DFT results

| formula | space group | experiment | functional | result |
|---|---|---|---|---|
| monoclinic Ga2I3 | P21/c | - | r2SCAN+rVV10 | theoretical smallest direct gap including spin–orbit coupling (SOC) 2.48 eV |
| triclinic Cd2Cr3O8 | P-1 | - | r2SCAN+U | average QTAIM atomic volume of Cd 15.2 Å³; average QTAIM atomic volume of Cr 6.9 Å³; average QTAIM atomic volume of O 12.3 Å³ |
| Ba3NiTa2O9 | P-3m1 | volume = 13.53 Å³/atom (diffraction) | r2SCAN+U | mean atomic volume 14 Å³/atom |
| orthorhombic NbVW2S8 | Pmm2 | - | r2SCAN+rVV10 | normalized volume derivative of the magnetic moment, (V/M)(dM/dV) 2.05; bulk modulus (K) 41.6 GPa |
| CaCrCuAs2 | I-4m2 | - | DFT (r2SCAN) | spectral reflectance R(λ) at 450 nm 35 %; spectral reflectance R(λ) at 550 nm 34 %; spectral reflectance R(λ) at 633 nm 34 %; spectral reflectance R(λ) at 650 nm 34 % |
| rhombohedral KRhSeS | R3m | - | DFT (r2SCAN) | non-SOC r2SCAN band gap 1.20 eV |
| tetragonal CaCd2F6 | P42/mnm | - | r2SCAN shifted to the HSE06 gap | photon energy at which the direct absorption coefficient reaches 1 μm⁻¹ 6.80 eV; theoretical blueshift of the absorption onset from the bandgap 0.83 eV; photon energy at which the direct absorption coefficient reaches 10 μm⁻¹ 7.34 eV; direct contribution to the absorption coefficient at 589 nm 0.00 per μm; theoretical maximum power conversion efficiency of a 0.5 μm thick solar cell from direct absorption 0.0 % |
| hexagonal Li10AuN3 | P-6m2 | - | r2SCAN shifted to the HSE06 gap | theoretical blueshift of the absorption onset from the bandgap 0.27 eV; photon energy at which the direct absorption coefficient reaches 10 μm⁻¹ 1.43 eV; direct contribution to the absorption coefficient at 589 nm 21 per μm; theoretical maximum power conversion efficiency of a 0.5 μm thick solar cell from direct absorption 22.5 % |
| CuCo2O4 | I41/amd | - | r2SCAN+U | mean atomic spin moment of copper including its induced spin density 1 Bohr magnetons |
| CuAg2Zn3 | Cmmm | - | DFT (r2SCAN) | Cu–Zn nearest-neighbor distance 2.54 Å; Ag–Zn nearest-neighbor distance 2.63 Å |
| orthorhombic Ba3Pt2Au | Cmmm | - | DFT (r2SCAN) | average Bader charge of Ba 1.24 e; average Bader charge of Pt -1.36 e; average Bader charge of Au -1.01 e |
| LaYMg2Au4 | R-3m | - | DFT (r2SCAN) | Drude plasma frequency 4.97 eV; RMS Fermi velocity 5.88 ×10⁵ m/s; ρ0λ product 13.3 ×10⁻¹⁶ Ω m²; smallest intraband plasma frequency 3.88 eV; largest principal plasma frequency 5.44 eV; resistivity–mean free path product along the best axis 11.4 ×10⁻¹⁶ Ω m² |